DFT results

Crystal, Symmetry, System, Method, Volume per atom [A^3/atom], expt.
trigonal Ga₃Pt₂, P-3m1, -, SevenNet-0 (machine-learned potential), 17, volume = 15.95 Å³/atom (diffraction)
Zn2SSe, P3m1, -, PBEsol, 21, -
monoclinic Pt₄Se₇Te, Cm, -, rev-vdW-DF2, 21, -
cubic ZrI₄, P-43m, -, LDA, 43, -
rhombohedral BiSbSeTe₂, R3m, -, PET-OMat-S+D3(BJ) (machine-learned potential), 31, -
monoclinic AlGaBi₄Sb₆, Pm, -, PBE, 33, -
monoclinic Mo₂WTa, P2/m, under biaxial strain of -2% in the (001) plane, PBE, 16, -
orthorhombic NiPtCoFe, Pmm2, "ε_[010] = +0.8%, uniaxial", vdW-DF-C09, 12, -